Simulation summary

Task: estimate the SCAN result for magnesium oxide (MgO).
Answer: V/N 9.2 Å3/atom
Experimentally, it has a volume of 9.28 Å³/atom (77 K, diffraction).

Task: estimate the DFT (LDA) result for GaAl2InO6 in R3.
Answer: V/N 9.6 Å3/atom

Q: What does MACE-MPA-0 (machine-learned potential) give for PdPtS2 in I4122?
A: The V/N is 19.2 Å3/atom.

Q: What does DFT (PBE) give for Hf2Ta3C5 in I4/mmm?
A: The V/N is 11.7 Å3/atom.

Task: estimate the DFT (PBEsol) result for ordered Hf0.5Ti1.5N in Amm2.
Answer: V/N 12.8 Å3/atom

Q: What does DFT (PBEsol) give for Cu2Sb-type manganese aluminum germanide?
A: The V/N is 14.4 Å3/atom.
Experimentally, it has a volume of 15.15 Å³/atom (diffraction).

Q: What does DFT (PBE) give for HfNb2C3 in C2/m?
A: The V/N is 11.6 Å3/atom.

Task: estimate the SevenNet-0 (machine-learned potential) result for Na8SnGeO6 in P1.
Answer: V/N 16.5 Å3/atom

Q: What does DFT (PBEsol) give for rhombohedral lithium niobate in R3c?
A: The V/N is 10.5 Å3/atom.
In the lab, it shows a volume of 10.62 Å³/atom (diffraction).

Q: What does DFT (PBE) give for Cs2ZnS2O6 in R-3m (remark: doubtful: it relaxed to a cell whose proportions differ from the given one's by over 8%)?
A: The V/N is 18.8 Å3/atom.

Q: What does rev-vdW-DF2 give for WMoO4Br4 in Pm?
A: The V/N is 25.0 Å3/atom.

Task: estimate the DFT (PBEsol) result for CdHgZn3S5 in R3m.
Answer: V/N 21.5 Å3/atom